At the HSE06+D3 level, C15 Pt2Er shows a cell length a of 7.483 Å. In the lab, it shows a = 7.575 Å (diffraction).